Compound  Space group  System  lab value  Theory  Result
zinc oxide (ZnO)  F-43m, no. 216  -0.8% [111] uniaxial strain  -  rigid-ion Morse (force field)  energy relative to the unstrained cell 0.412 meV/atom; uniaxial stress, positive in tension -1.420 GPa
intermetallic Pd₃Hg  Pm-3m, no. 221  -  -  PBEsol  volume 15.7 Å³ per atom
cubic cesium strontium bromide  -  -  -  PBEsol  calculated smallest direct gap 4.367 eV
Cs2LiBiBr6  Fm-3m  -0.5% uniaxial strain along [111]  -  PBE0@PBE  calculated smallest direct gap 4.819 eV
CaFeO2  P4/mmm  -  -  PET-OMat-S (machine-learned potential)  shear modulus (Hill average) 51.33 GPa; Young's modulus (Hill average) 131.3 GPa; elastic constant C11 235.6 GPa; elastic constant C12 121.0 GPa; elastic constant C13 18.15 GPa; elastic constant C33 160.0 GPa
cubic SrF2  Fm-3m  -  volume 16.26 Å³/atom (diffraction)  CHGNet 0.3.0 (machine-learned potential)  volume 16.8 Å³ per atom
In2GaPSb2  I-4m2  +2% uniaxial strain along [001], other dimensions held  -  PBE0  calculated band gap 0.86 eV
Hg2ZnS2Se  P3m1  -  -  PW91  volume 25.8 Å³ per atom